Computed values

Crystal & Space group & Theory & Bulk modulus [GPa] & experiment \\
\hline
antiperovskite CInNd$_3$ & - & r²SCAN & 68 & - \\
GeO$_{16}$Ti$_3$Zr$_4$ & P1 & r²SCAN & 180 & - \\
CaF$_4$Mg & Cmc2$_1$ & r²SCAN & 77 & - \\
BeI$_4$In$_2$ & P2$_1$ & r²SCAN+rVV10 & 14 & - \\
lutetium oxide fluoride & P2$_1$/c & r²SCAN & 142 & - \\
SrTh(PO4)2 & P-1 & r²SCAN & 121 & - \\
ErNb4C5 & C2/m & r²SCAN & 268 & - \\
Ag$_5$Pd$_4$Pr & P4/mmm & r²SCAN & 116 & - \\
CRe$_3$U & Pm$\bar{3}$m & r²SCAN & 304 & - \\
dicesium disulfide & P6$_3$/mmc & r²SCAN+rVV10 & 16 & - \\
CdTiO3 & R3c & r²SCAN & 150 & CdTiO3 (phase not stated): bulk modulus = 214 GPa \\
KAu(SH)2 & C2 & r²SCAN+rVV10 & 15 & - \\
Li2PtF6 & P-31m & r²SCAN & 66 & - \\
CaO2 & Cmce & r²SCAN & 96 & - \\
L10 FePd & P4/mmm & r²SCAN & 179 & - \\
LaRu2P2 & I4/mmm & r²SCAN & 126 & bulk modulus = 105 GPa (ThCr2Si2-type tetragonal (uncollapsed), single crystal, high-pressure single-crystal x-ray diffraction) \\